DFT results

Compound, Space group, Case, Method, Remark, Result, lab value
Mg2SSe, P3m1, -1% uniaxial strain along [0001], DFT-PBEsol, without LO-TO splitting, highest phonon wavenumber at q = 0 (without LO–TO splitting) 332 1/cm, -
HfZrGe2O8, Amm2, -, DFT-PBEsol, -, enthalpy of formation -2.5 eV per atom, -
Rb3K3MnO4, P63mc, -, DFT-r2SCAN, -, "calculated band gap on the k-point mesh, which may exceed the true gap (0 if below 0.1 eV) 0.80 eV", -
Mg5ZnO6, Cmmm, "+1% biaxial strain in the (001) plane, other dimensions held", DFT-PBEsol, -, ⟨d_NN⟩ 2.111 angstrom; d_min(Zn–first shell) 2.110 angstrom; d_max from Zn to its first coordination shell 2.161 angstrom, -
WZ gallium arsenide, -, -, PBE+D3, without LO-TO splitting, highest phonon wavenumber at q = 0 (without LO–TO splitting) 264 1/cm, "GaAs (P63mc): highest zone-centre phonon = 267 cm⁻¹ (nanostructure, Raman scattering at room temperature)"
KSrCO3F, P-6m2, +1.5% uniaxial strain along [0001], GW (G₀W₀@PBE), -, calculated min. direct gap 6.756 eV, "unstrained KSrCO3F (P-6m2): optical gap = 6.36 eV (single crystal, UV transmission cut-off wavelength)"
TiAl12, Im-3, -, DFT-PBEsol, -, calculated density 2.820 g/cm³; ⟨d_NN⟩ 2.742 angstrom; lattice parameter a 7.593 angstrom; average of the 12 shortest interatomic distances from the Ti site 2.742 angstrom, -
ZrS2, P21/c, "+1.5% uniaxial strain along [001], other dimensions held", DFT-PBEsol, -, ⟨d_NN⟩ 2.524 angstrom; d_min(Zr–first shell) 2.475 angstrom; d_max from Zr to its first coordination shell 2.676 angstrom, -
In2GaSb3, Imm2, +1.6% uniaxial strain along [010], DFT-PBEsol, -, V/N 32 Å^3/atom, -
ZrSn4S8Se2, P3m1, +1.5% biaxial strain in the (0001) plane, PBE+D3(BJ), doubtful, orientationally averaged effective hole mass (harmonic average) 0.853 m_0, -
VSnSe4, P-3m1, -1.2% biaxial strain in the (0001) plane, PBE+D3(BJ), "doubtful: the average over energy may be far from the value at the Fermi level itself, and can even change the other way", average DOS within approximately ±0.2 eV of the Fermi level 0.396 states/eV per atom, -
selenium, Pmma, +1.5% biaxial strain in the (010) plane, DFT-PBEsol, -, average DOS within approximately ±0.2 eV of the Fermi level 0.517 states/eV per atom; half-trace of the in-plane stress tensor (compression negative) 1.430 GPa, -
MgZn2Te3, P3m1, -, DFT-PBEsol, doubtful, average high-frequency dielectric constant 7.859; n_∞ (orientational average) 2.803, -
SnIn2Te4, -, two-dimensional structure, DFT (LDA), -, ⟨d_NN⟩ 2.933 angstrom; geometric thickness (center to center of the outermost atoms) 10.51 angstrom; lattice parameter a 4.230 angstrom; average of the 6 shortest interatomic distances from the In site 2.989 angstrom, -
Cd4SSeTe2, R3m, -, PET-OMat-S+D3(BJ) (machine-learned potential), -, V/N 31 Å^3/atom, -
trigonal tellurium, -, -, DFT (LDA), -, softest optical mode frequency at q = 0 (negative if unstable) 80.06 1/cm, -
WMo3N4, P3m1, P3m1 order with 12% unlike pairs, DFT-PBE, doubtful: it includes the strain energy of another functional's geometry, total energy with respect to the P-6m2-ordered phase -25.33 meV/atom, -
Ga2AlN3, P3m1, -, DFT-PBEsol, -, orientationally averaged effective hole mass (harmonic average) 0.459 m_0; G_Hill 110.2 GPa; Hill Young's modulus E_H 277.6 GPa; elastic constant C11 375.8 GPa; elastic constant C12 118.5 GPa, -
hafnium monosilicide, Cmmm, -, DFT-r2SCAN, without LO-TO splitting, highest phonon wavenumber at q = 0 (without LO–TO splitting) 318 1/cm, -
Sr6SnPbO2, Fm-3m, -, DFT-PBE, -, isotropic aggregate V_P 4.128 km s⁻¹; transverse wave speed c_T in a polycrystalline solid 2.578 km s⁻¹; Debye temperature Θ_D from the average sound velocity 278.3 K, -
KMgBO3, P6_3/mmc, -, DFT-PBEsol, -, V/N 11 Å^3/atom, "KMgBO3 (P213): volume = 13.30 Å³/atom (295 K, diffraction)"
Nb2RuCu, P4/mmm, -, DFT-r2SCAN, -, V/N 15 Å^3/atom, -
In3BN4, Pm, -, DFT-r2SCAN, -, electron effective mass m* 0.09 m_0, -
CSiO4, F-43m, -, DFT-PBE, without LO-TO splitting, highest phonon wavenumber at q = 0 (without LO–TO splitting) 1282 1/cm, -
ZrTi3Si3Ge, Pm, +2.4% biaxial strain in the (001) plane, DFT-r2SCAN, -, average DOS within approximately ±0.2 eV of the Fermi level 0.367 states/eV per atom; E(ε) − E(0) 14.63 meV/atom; half-trace of the in-plane stress tensor (compression negative) 6.136 GPa, -
AgBiPI, R3m, -, r²SCAN+D4, -, softest optical mode frequency at q = 0 (negative if unstable) 45.16 1/cm, -
ZrTiV2N4, P2/m, -1.2% biaxial strain in the (001) plane, MACE-MPA-0 (machine-learned potential), -, V/N 10 Å^3/atom, -
CaMgCo2Al8, Cmmm, -, MACE-MPA-0 (machine-learned potential), -, V/N 18 Å^3/atom, -
ZrSnS2Se2, -, "two-dimensional structure, +2% uniaxial strain along a shortest lattice vector", DFT-PBE, doubtful, workfunction 6.2 eV, -
Cu2ClI, Pmc2_1, -, SevenNet-l3i5 (machine-learned potential), -, enthalpy of formation -0.3 eV per atom, -
Ga3AlN2P2, Cmm2, +1.2% biaxial strain in the (001) plane, PBEsol+D3(BJ), -, calculated energy band gap 0.0 eV, -
WHfSe4, -, two-dimensional structure, DFT-PBEsol, -, calculated energy band gap 0.0 eV, -